Simulation summary

LDA (VWN) predicts that Pt3Fe [Cmmm] has a magnetization M of 0.98 μ_B/atom. Measurements on Fe0.25Pt0.75 (alloy, Fm-3m) find a saturation moment per atom of 0.94 μB (4.2 K, magnetization).